We ran r2SCAN on HfSeH2 (#160) and found that its atomic volume is 11.9 Å³ per atom. Experiment gives unstrained LiNi2P2 (I4/mmm) a volume of 13.04 Å³/atom (diffraction). When LiNi2P2 (#139) ((001) biaxial strain, ε = +3%) is calculated with PET-OMat-S (machine-learned potential), the atomic volume is 13.5 Å³ per atom. We ran PBEsol on K4H3F (#139) (under an applied pressure of 1.5 GPa) and found that its atomic volume is 19.4 Å³ per atom. When AgAuZnGeTe4 (#82) is calculated with r²SCAN0, the atomic volume is 29.9 Å³ per atom. As measured, SiSe2 (Ibam) has a volume of 28.25 Å³/atom (diffraction). When silicon diselenide (SiSe2) (#14) is calculated with MACE-MPA-0+D3(BJ) (machine-learned potential), the atomic volume is 26.7 Å³ per atom. In experiments on unstrained NiO (Fm-3m), the volume is 9.11 Å³/atom (diffraction). When nickel oxide (NiO) (#166) (-2.25% [11-20] uniaxial strain) is calculated with rigid-ion Morse (force field), the atomic volume is 9.1 Å³ per atom. When Ga2S2Se (Cc) (-2% biaxial strain in the (001) plane) is calculated with r2SCAN, the atomic volume is 22.5 Å³ per atom. We ran HSE06 on Ga3NAs2 (#156) ((10-10) biaxial strain, ε = -1.2%) and found that its atomic volume is 18.7 Å³ per atom. Experimentally, unstrained IrO2 (P42/mnm) has a volume of 10.68 Å³/atom (diffraction). We ran optB88-vdW on IrO2 (P42/mnm) (+3% uniaxial strain along [001]) and found that its atomic volume is 11.1 Å³ per atom. We ran PBEsol on wolframite-type nickel molybdate (#13) ((010) biaxial strain, ε = +1%) (remark: not the ground state) and found that its atomic volume is 10.3 Å³ per atom. We ran HSE06 on Pt2Ge3S2Se3 (R3m) (at 0.5 GPa) and found that its atomic volume is 19.4 Å³ per atom. We ran PET-OMat-S (machine-learned potential) on Mg6HfO8 (#225) and found that its atomic volume is 10.8 Å³ per atom. When Mo2B (I4/mcm) is measured, the volume is 12.15 Å³/atom (diffraction). When dimolybdenum boride (Mo2B) (#162) is calculated with PET-MAD-S 1.6 (machine-learned potential), the atomic volume is 13.1 Å³ per atom. We ran PET-OMAD-S (machine-learned potential) on Cu2InGaS4 (#82) and found that its atomic volume is 19.5 Å³ per atom. When FrRbK2OI2 (#107) is calculated with HSE06, the atomic volume is 40.5 Å³ per atom. We ran HSE06 on LaAl2Sb (#123) and found that its atomic volume is 23.9 Å³ per atom. We ran HSE06 on Pd3Te2 (R32) and found that its atomic volume is 21.3 Å³ per atom. When unstrained GaAs (F-43m) is measured, the volume is 22.59 Å³/atom (diffraction). When gallium arsenide (GaAs) ((110) biaxial strain, ε = -1%) is calculated with SevenNet-0+D3(BJ) (machine-learned potential), the atomic volume is 22.6 Å³ per atom. We ran r2SCAN on B2NP (#156) and found that its atomic volume is 8.8 Å³ per atom. We ran vdW-DF2 on AcSBr (#129) and found that its atomic volume is 34.4 Å³ per atom. Experimentally, unstrained YTaO4 (P2/c) has a volume of 12.25 Å³/atom (diffraction). We ran PBE0 on M-YTaO4 (C2/c) (+2% uniaxial strain along [100]) and found that its atomic volume is 12.3 Å³ per atom. When Ni5Cu (P4/mmm) is calculated with PBEsol, the atomic volume is 10.5 Å³ per atom. When Ti4CN3 (#38) is calculated with SevenNet-l3i5 (machine-learned potential), the atomic volume is 10.2 Å³ per atom. We ran r2SCAN on CrAlGa3 (#166) and found that its atomic volume is 17.7 Å³ per atom. When KCdClBr2 (#11) is calculated with WC, the atomic volume is 30.7 Å³ per atom. When Fr2MnI5Cl (#107) is calculated with r2SCAN, the atomic volume is 42.3 Å³ per atom. When TaNb5 (#12) is calculated with PET-MAD-S 1.6 (machine-learned potential), the atomic volume is 18.2 Å³ per atom. Experiment gives MoAl3 (Cm) a volume of 15.11 Å³/atom (diffraction). When MoAl3 (P4/mmm) is calculated with PET-OMat-S (machine-learned potential), the atomic volume is 16.0 Å³ per atom. As measured, CaMgC2O6 (R-3) has a volume of 10.71 Å³/atom (diffraction). When dolomite CaMgC2O6 (#148) is calculated with LDA+U, the atomic volume is 10.2 Å³ per atom. We ran PBEsol on AlBP2 (#31) and found that its atomic volume is 15.5 Å³ per atom. We ran PBEsol on NbPt2Ni (#12) and found that its atomic volume is 14.4 Å³ per atom. When PtCu4 (#87) is calculated with r2SCAN, the atomic volume is 12.3 Å³ per atom.